Computed values

monoclinic GeSi2O6 (No. 5), uniaxially strained by +2% along [001] by rigid-ion Morse (force field) -> volume per atom 14.0 A^3/atom
B3 ZnO by LDA -> volume per atom 11.4 A^3/atom; vs lab value: ZnO (P63mc): volume = 11.80 Å³/atom (diffraction)
hexagonal MgSnSeTe (No. 187), at p = 1.5 GPa by LDA -> volume per atom 33.2 A^3/atom
trigonal Mg2ZnS3 (No. 164) by SevenNet-0 (machine-learned potential) -> volume per atom 17.4 A^3/atom
BaSrIn4P4 (P-3m1) by PBE -> volume per atom 27.9 A^3/atom
monoclinic Cs4Sb3Br3 (No. 8) by PBEsol -> volume per atom 44.7 A^3/atom
L12 LaTl3 by PBE -> volume per atom 29.4 A^3/atom
orthorhombic Ga4P3Bi (No. 38) by GFN1-xTB (tight binding) -> volume per atom 25.9 A^3/atom
tetragonal C5SiN8 (No. 82) by PBEsol -> volume per atom 6.4 A^3/atom
trigonal MgCo2O3 (No. 156), at p = 16 GPa by SevenNet-l3i5 (machine-learned potential) (remark: doubtful: it relaxed to a cell whose proportions differ from the given one's by over 8%) -> volume per atom 11.2 A^3/atom
hexagonal WSb (No. 194) by PBEsol (remark: doubtful) -> volume per atom 21.1 A^3/atom
orthorhombic ordered GaP0.5As0.5 (No. 26), uniaxially strained by +2.4% along [010] by PBE -> volume per atom 22.5 A^3/atom
trigonal ordered Si0.5Ge0.5 (No. 164), uniaxially strained by -3% along [0001] by PET-OMat-S (machine-learned potential) -> volume per atom 21.5 A^3/atom
Sn4GeSe10 (P-3m1) by MACE-MPA-0+D3(BJ) (machine-learned potential) -> volume per atom 25.0 A^3/atom
α-cristobalite SiO2 (No. 92) by r²SCAN -> volume per atom 14.3 A^3/atom; vs lab value: volume = 14.36 Å³/atom (301 K, diffraction)
rhombohedral ordered Sc0.5In0.5N (No. 166), biaxially strained by +2% in the (10-10) plane by PBEsol -> volume per atom 12.4 A^3/atom
rhombohedral ordered Cd0.5Zn0.5GeO3 (No. 146) by r²SCAN -> volume per atom 10.7 A^3/atom
CuAu-ordered Al0.5Ga0.5As (No. 115) by GFN1-xTB (tight binding) -> volume per atom 22.8 A^3/atom
monoclinic CrMoB8 (No. 12) by PET-OMat-S (machine-learned potential) -> volume per atom 8.0 A^3/atom
trigonal ordered Ge0.5Si0.5O2 (No. 150) by r²SCAN -> volume per atom 16.6 A^3/atom
Cd3Sb2 (Pn-3m) by r²SCAN -> volume per atom 30.9 A^3/atom
monoclinic ordered Sn0.25Ge0.625Si0.125 (No. 6), uniaxially strained by +3% along [100] by PET-OMAD-S (machine-learned potential) -> volume per atom 25.5 A^3/atom
anti-CdCl2-type Cs2O (R-3m) by r²SCAN+D3(BJ) -> volume per atom 32.7 A^3/atom; vs lab value: volume = 33.10 Å³/atom (diffraction)
Li3VO4 (Pnma), -1.5% uniaxial strain along [001] by PBEsol -> volume per atom 10.7 A^3/atom; vs lab value: unstrained Li3VO4 (Pmn21): volume = 10.65 Å³/atom (diffraction)